Comparing methods with experiment: lattice constant a

Ba3MgSb2O9 (P63/mmc)
- calculated, LDA: 5.763 Å
- calculated, PBEsol: 5.828 Å
- calculated, r2SCAN: 5.859 Å
- experiment: 5.844 Å (diffraction)

rock-salt InTe
- calculated, HSE06: 6.222 Å
- calculated, PBE0: 6.217 Å
- calculated, PBE: 6.287 Å
- experiment: 6.177 Å (298 K)
- experiment: 6.154 Å

zinc-blende BeS (F-43m)
- calculated, LDA: 4.796 Å
- calculated, PBEsol: 4.84 Å
- calculated, PBE: 4.876 Å
- experiment: 4.863 Å (zinc blende, 298 K, X-ray diffraction)

Gd2RhSi3 (P63/mmc)
- calculated, PBE+U: 8.213 Å
- experiment: 8.112 Å

Ni3C (R-3c)
- calculated, PBE: 4.598 Å
- calculated, r2SCAN: 4.551 Å
- calculated, PBEsol: 4.53 Å
- experiment: 4.583 Å (trigonal)
- experiment: 4.553 Å

SrBe3O4 (P-62c)
- calculated, PBE: 4.627 Å
- experiment: 4.596 Å (diffraction)

cubic double perovskite Sr2MnMoO6 (Fm-3m)
- calculated, r2SCAN: 7.927 Å
- experiment: 7.98 Å ((NH4)3FeF6 type)

C14 Laves phase LuOs2
- calculated, r2SCAN: 5.231 Å
- calculated, PBEsol: 5.213 Å
- experiment: 5.254 Å (C14)
- experiment: 5.257 Å (hexagonal Laves C14, MgZn2-type, 300 K, powder XRD)
- experiment: 5.262 Å (MgZn2 type (C14))

alpha-MgH2 (P42/mnm)
- calculated, PBE: 4.508 Å
- calculated, LDA: 4.427 Å
- calculated, PBEsol: 4.472 Å
- experiment: 4.517 Å (tetragonal)

β-Zr2N2S
- calculated, PBEsol: 3.594 Å
- calculated, r2SCAN: 3.617 Å
- calculated, LDA: 3.571 Å
- experiment: 3.602 Å (powder, diffraction)
- experiment: 3.611 Å (diffraction)

G-phase Nb6Ni16Si7
- calculated, PBE: 11.26 Å
- experiment: 11.244 Å (powder X-ray diffraction)
- experiment: 11.249 Å (Th6Mn23 type (G phase))

Li8N2Te (I41md)
- calculated, r2SCAN: 7.167 Å
- experiment: 7.217 Å (powder, X-ray and neutron diffraction)
- experiment: 7.062 Å (tetragonal)
- experiment: 7.214 Å (293 K, powder X-ray diffraction)